Computed values

Calculations on Al2As3In4P3 [Cm] with PET-OMat-S (machine-learned potential) yield a transverse speed of sound in a polycrystal of 2.659 km/s and an elastic Debye temperature of 298.0 K.

Calculations on a free-standing 2D crystal of Sb2Te3 [Pnma] (1L) with optB86b-vdW yield an electron affinity of 4.14 eV.

With rVV10, we obtain for a (110)-oriented In2N5Sc2Y surface [C2/m] (9.4 Å thin film) an electron affinity of 3.65 eV.

Calculations on a neutral Co vacancy (next to 2 Fe, 5 Sb and 4 W) in WFeCo2Sb2 [Pmma] (24-atom cell, from the pure elements) with DFT (PBEsol) yield a formation energy of -0.12 eV.

Calculations on In2N4ScY [C2/m] with PET-OMAD-S (machine-learned potential) yield a lowest optical phonon at the zone centre (negative if imaginary) of 121.2 cm⁻¹.

Calculations on Ba5CdO6 [Pmmm] with DFT (PBEsol) (remark: doubtful) yield a formation energy of -2.33 eV per atom.

Calculations on a (100)-oriented NbO4Ru surface [Cmmm] (9.7 Å thin film) with DFT (PBEsol) yield a surface energy of 1.21 J/m².

Calculations on a (0001)-oriented CNZr3 surface [R-3] (10.5 Å thin film) with PET-OMat-S (machine-learned potential) yield a surface energy of 2.62 J/m².

Calculations on a (001)-oriented rutile HfO2 surface [P42/mnm] (19.4 Å thin film) with vdW-DF-cx yield a calculated band gap of 3.42 eV. Measurements on HfO2 (phase not stated) find a band gap of 5.6 eV (approximate, gate dielectric).

Calculations on Al3As2Ga2PSb2 [Cm] with HSE06 hybrid DFT (remark: doubtful: it includes the strain energy of another functional's geometry) yield an energy of mixing from Ga2Al3As2Sb3 and Ga2Al3As2P3 in the Cm structure of 23.58 meV/atom.

Calculations on beta-quartz-type BeF2 with r2SCAN meta-GGA yield a formation energy of -3.51 eV per atom. In experiments on BeF2 (phase not stated), the formation enthalpy is -1027 kJ/mol (298 K).

With optB86b-vdW, we obtain for the (010) surface of HfPtGe2 [Pmn21] (11.5 Å film) a density of states within about 0.2 eV of the Fermi level of 0.539 states/eV per atom.

Calculations on Au5CuSn6 [C2/m] with r2SCAN meta-GGA (remark: doubtful: it includes the strain energy of another functional's geometry) yield a formation energy of -0.11 eV per atom.

With MACE-MPA-0 (machine-learned potential), we obtain for Na2TeO3 [P-3] a volume of 15.7 Å³ per atom. Experiment gives Na2TeO3 (P21/c) a volume of 14.67 Å³/atom (diffraction).

With DFT (PBE), we obtain for a (110)-oriented FeSb2 surface [Pnnm] (8.6 Å thin film) (remark: doubtful) a density of states within about 0.2 eV of the Fermi level of 1.173 states/eV per atom.

Calculations on a (11-20)-oriented CuPt-ordered AsIn2Sb surface (8.9 Å thin film) with PBEsol+D3 yield an electron affinity of 3.85 eV.

Calculations on the (100) surface of Ir2NiSi6 [Immm] (5.9 Å film) with RPBE (remark: doubtful: it includes the strain energy of another functional's geometry) yield a surface energy of 1.29 J/m².

With DFT (PBEsol), we obtain for a thin (111)-oriented layer of Ni (thickness ~12 Å, Pd replacing the outermost Ni atoms) a work function of 5.33 eV.

Calculations on a sheet of SiH [P-3m1] (1 layer) with PBE0@PBE (remark: doubtful: differences from other cells or methods may come from unequal k-meshes, smearings or other settings) yield a calculated band gap of 3.61 eV.

With PET-OMat-S (machine-learned potential), we obtain for a (100)-oriented InNi2Sb surface [Pmn21] (3.8 Å thin film) a surface energy of 0.77 J/m².

Calculations on a thin (110)-oriented layer of InP (thickness ≈ 10 Å) with HSE06@PBE yield a calculated band gap of 1.68 eV.

With MACE-MPA-0 (machine-learned potential), we obtain for GeSb2Se4SnTe [Cm] a highest zone-centre vibration of the computed cell of 177.3 cm⁻¹.

With PBE+D3(BJ), we obtain for a free-standing 2D crystal of MoSeTe [C2/m] (2 layers thick) an ionization potential of 4.86 eV.

With DFT (PBEsol), we obtain for GeO8Si2Sn [Pmmm] a volume of 9.4 Å³ per atom.